First-principles data

| Compound | Space group | System | Method | Remark | Result | measured |
|---|---|---|---|---|---|---|
| Y3PtCd2 | P-3m1 | - | r2SCAN | - | volumetric mass density 7.910 g cm⁻³; mean nearest-neighbor separation 3.092 Å; lattice constant a 5.123 Å; c lattice constant 6.341 Å; mean distance between the cadmium site and the 14 closest atoms 3.354 Å | - |
| TaW4Cr4 | I4/mmm | - | vdW-DF-cx | - | N(E) within ~0.2 eV of E_F 0.556 states/eV per atom | - |
| Zr4AuAsO2 | P-6m2 | - | PBEsol | - | N(E) within ~0.2 eV of E_F 0.412 states/eV per atom | - |
| C12H12S4 | P21/c | at 2 GPa | r2SCAN+D3(BJ) | doubtful | m_e* 8.33 m0 | - |
| CsRbNaAs | P63mc | at 4 GPa | DD-r2SCANH | - | computed E_gap 1.61 eV | - |
| LaIn2BiTe4 | P2/m | - | N12 | - | V/N 35.1 Å³ per atom | - |
| Hf6ZnBi2 | P-62m | - | r2SCAN+rVV10 | - | N(E) within ~0.2 eV of E_F 0.402 states/eV per atom | - |
| indium nitride | P42/mnm | - | AM05 | - | ΔH_f -0.01 eV atom⁻¹ | InN (P63mc): formation enthalpy = -4.8 kcal/mol (298 K) |
| Nb5Pd | P4/mmm | - | PBEsol | - | V/N 17.1 Å³ per atom | - |
| HfFeAs | P-62m | - | PBEsol | not the ground state | C13 174.3 GPa; C33 277.2 GPa; C44 125.4 GPa; maximum spin magnetic moment on a single atom 1.150 Bohr magnetons; polycrystalline Poisson's ratio ν (Hill average) 0.327; polycrystalline longitudinal sound velocity 4.711 km/s | - |
| In2AlSe4 | P-421m | - | r2SCAN | - | ΔH_f -0.67 eV atom⁻¹ | - |
| La4NiO8 | Cmmm | +1.5% shear strain between [010] and [001] | PBEsol | - | strain energy per atom -3.758 meV atom⁻¹; τ_shear 1.087 GPa | - |
| TlInCdGeSe4 | I222 | - | PBEsol | - | ΔH_f -0.36 eV atom⁻¹ | - |
| ordered Mg0.25Cd0.75S | R-3m | - | PBEsol | - | bulk modulus B 83 GPa | - |
| UCu2Ge2 | P4/nmm | - | HSE12s | - | magnetic moment per atom 0.43 μB/atom | UCu2Ge2 (I4/mmm): saturation moment per atom = 0.348 μB (single crystal, 2 K, SQUID magnetometry) |
| Zn6Hg2S6TeSe | Imm2 | +1.6% biaxial strain in the (001) plane, other dimensions held | r2SCAN | - | hole conductivity effective mass (directional harmonic mean) 0.290 m0; strain energy per atom 4.702 meV atom⁻¹; average in-plane stress (σ_xx + σ_yy)/2 (tensile > 0) 2.152 GPa | - |